DFT results

MoP (P$\bar{6}$m2); DFT-LDA; heat of formation: -0.8 eV atom⁻¹
RuPtAgAl (F-43m); r2SCAN meta-GGA; heat of formation: -0.2 eV atom⁻¹
LiCdPS4 (I-4); DFT (PBEsol); heat of formation: -0.6 eV atom⁻¹
NbMo$_2$Pt (P4$_2$/mmc); r2SCAN meta-GGA; heat of formation: -0.2 eV atom⁻¹
Sc2Si (P63/mmc); PET-OMAD-S (machine-learned potential); heat of formation: -0.6 eV atom⁻¹
D03 LaMg$_3$; SCAN; heat of formation: -0.1 eV atom⁻¹; vs measured: formation enthalpy = -53.6 kJ/mol
ScGaAl$_2$N$_4$ (P4mm); DFT (PBEsol); heat of formation: -1.2 eV atom⁻¹
Ga$_2$Al$_2$P$_3$As (P3m1); DFT-LDA; heat of formation: -0.5 eV atom⁻¹
Rb$_3$AgBr$_4$ (Pm$\bar{3}$m); PET-OMAD-S (machine-learned potential); heat of formation: -1.4 eV atom⁻¹
Ti2NbCN2 (I4/mmm); r2SCAN meta-GGA; heat of formation: -1.5 eV atom⁻¹
W$_2$IrCu (Pmm2); DFT (PBEsol); heat of formation: 0.0 eV atom⁻¹
wurtzite InSb, initial space group Cmc21; PET-OMAD-S (machine-learned potential); heat of formation: -0.1 eV atom⁻¹; vs measured: InSb (F-43m): formation enthalpy = -30.5 kJ/mol
VWN2 (Imm2); r2SCAN meta-GGA; heat of formation: -0.9 eV atom⁻¹
HfZr$_2$CN$_2$ (I4mm); DFT (PBEsol); heat of formation: -1.7 eV atom⁻¹
Li4H3I (Pm-3m); DFT (PBEsol); heat of formation: -0.3 eV atom⁻¹
La$_4$As$_3$P (Pm$\bar{3}$m); DFT (PBEsol); heat of formation: -1.5 eV atom⁻¹
TaWN (P3m1); RPBE; heat of formation: -0.2 eV atom⁻¹
Hf3ZrN4 (P-6m2); DFT-LDA (remark: doubtful: it includes the strain energy of another functional's geometry); heat of formation: -2.4 eV atom⁻¹
Nb2MoCN2 (P3m1); PET-MAD-S 1.6 (machine-learned potential); heat of formation: -0.9 eV atom⁻¹
Mg8Si3Ge (Pm-3m); r2SCAN meta-GGA; heat of formation: -0.2 eV atom⁻¹
Al3SbAs2 (I-4m2); DFT-LDA; heat of formation: -0.3 eV atom⁻¹
Ti$_3$NbC$_4$ (Pm$\bar{3}$m); DFT (PBEsol); heat of formation: -0.9 eV atom⁻¹
ZrNbMoC2 (R3m, No. 160); PET-OMat-S (machine-learned potential); heat of formation: -0.5 eV atom⁻¹
HfSiC2 (P-4m2); r2SCAN meta-GGA; heat of formation: -0.1 eV atom⁻¹